Simulation summary

formula	space group	method	remark	result	expt.
Cu3NbTeSe3	R3m	r2SCAN	-	electronic dielectric constant 7.45; ionic permittivity 0.29; refractive index 2.73; optical birefringence 0.048; electronic zero-frequency reflectivity R(0) 0.215; high-frequency polarizability α$_∞$ 30.8 Å³ per formula unit	-
K2PuCl6	P-1	r2SCAN+rVV10 and HSE06	-	electronic dielectric constant 2.80; ionic permittivity 3.41; refractive index 1.67; optical birefringence 0.031; electronic zero-frequency reflectivity R(0) 0.063; high-frequency polarizability α$_∞$ 23.5 Å³ per formula unit	-
pyrochlore Ho$_2$Ru$_2$O$_7$	-	PBEsol+U	-	electronic dielectric constant 7.20; ionic permittivity 12.8; refractive index 2.68; optical birefringence 0.000; electronic zero-frequency reflectivity R(0) 0.209; high-frequency polarizability α$_∞$ 20.6 Å³ per formula unit	-
Sr2Si5N8	Pmn21	HSE06	-	electronic dielectric constant 4.14; refractive index 2.03; optical birefringence 0.016; electronic zero-frequency reflectivity R(0) 0.116; high-frequency polarizability α$_∞$ 22.2 Å³ per formula unit	-
cubic Na$_2$MoO$_4$	-	r2SCAN	-	electronic dielectric constant 2.81; ionic permittivity 3.13; refractive index 1.68; optical birefringence 0.000; electronic zero-frequency reflectivity R(0) 0.064; high-frequency polarizability α$_∞$ 8.36 Å³ per formula unit	refractive index 1.714 (powder, at 589 nm, grain immersion)
cinnabar HgTe	-	r2SCAN and r2SCAN+rVV10	-	electronic dielectric constant 14.6; ionic permittivity 18.2; refractive index 3.82; optical birefringence 0.548; electronic zero-frequency reflectivity R(0) 0.343; high-frequency polarizability α$_∞$ 12.1 Å³ per formula unit	HgTe (F-43m): refractive index 3.7; HgTe (phase not stated): electronic permittivity 14 (1.4e+18 carriers per cm³, 296 K, n-type, background value at plasma edge, in 22.4 kG field, infrared magnetoplasma reflection)
CsCl-type CaO	-	r2SCAN	-	electronic dielectric constant 4.13; ionic permittivity 47.6; refractive index 2.03; optical birefringence 0.000; electronic zero-frequency reflectivity R(0) 0.116; high-frequency polarizability α$_∞$ 2.98 Å³ per formula unit	CaO (Fm-3m): electronic permittivity 3.4 (square of refractive index); CaO (lime, rock-salt, Fm-3m): refractive index 1.833 (at 656 nm)
strontium tungsten oxide Sr$_2$WO$_5$	No. 15	r2SCAN	has imaginary modes	electronic dielectric constant 4.12; refractive index 2.03; optical birefringence 0.080; electronic zero-frequency reflectivity R(0) 0.115; high-frequency polarizability α$_∞$ 14.3 Å³ per formula unit; highest longitudinal-optic (LO) polar mode frequency 760 cm⁻¹	-
FeAlO3	Pna21	HSE06	-	electronic dielectric constant 4.26; refractive index 2.06; optical birefringence 0.064; electronic zero-frequency reflectivity R(0) 0.121; high-frequency polarizability α$_∞$ 6.15 Å³ per formula unit	-
strontium iridium oxide Sr$_2$Ir$_3$O$_8$	No. 12	HSE06	-	electronic dielectric constant 6.18; refractive index 2.49; optical birefringence 1.027; electronic zero-frequency reflectivity R(0) 0.182; high-frequency polarizability α$_∞$ 27.5 Å³ per formula unit	-
kesterite Ag$_2$ZnSnTe$_4$	-	r2SCAN and r2SCAN+rVV10	-	electronic dielectric constant 11.2; ionic permittivity 2.06; refractive index 3.35; optical birefringence 0.072; electronic zero-frequency reflectivity R(0) 0.292; high-frequency polarizability α$_∞$ 46.6 Å³ per formula unit	-
potassium cobalt oxide K$_2$CoO$_2$	No. 14	r2SCAN+U and HSE06	-	electronic dielectric constant 2.84; ionic permittivity 3.77; refractive index 1.69; optical birefringence 0.114; electronic zero-frequency reflectivity R(0) 0.065; high-frequency polarizability α$_∞$ 8.66 Å³ per formula unit	-
Ba$_2$InO$_3$F	No. 129	r2SCAN	-	electronic dielectric constant 3.61; ionic permittivity 16.6; refractive index 1.90; optical birefringence 0.047; electronic zero-frequency reflectivity R(0) 0.096; high-frequency polarizability α$_∞$ 13.5 Å³ per formula unit	-
SnP$_2$O$_7$	No. 2	HSE06	-	electronic dielectric constant 2.53; refractive index 1.59; optical birefringence 0.016; electronic zero-frequency reflectivity R(0) 0.052; high-frequency polarizability α$_∞$ 10.9 Å³ per formula unit	-
Li4NCl	R-3m	r2SCAN	-	electronic dielectric constant 3.68; ionic permittivity 5.28; refractive index 1.92; optical birefringence 0.010; electronic zero-frequency reflectivity R(0) 0.099; high-frequency polarizability α$_∞$ 8.42 Å³ per formula unit	-
Cs2SrV4O12	P4/mmm	r2SCAN	-	electronic dielectric constant 3.10; ionic permittivity 4.43; refractive index 1.76; optical birefringence 0.032; electronic zero-frequency reflectivity R(0) 0.076; high-frequency polarizability α$_∞$ 34.6 Å³ per formula unit	-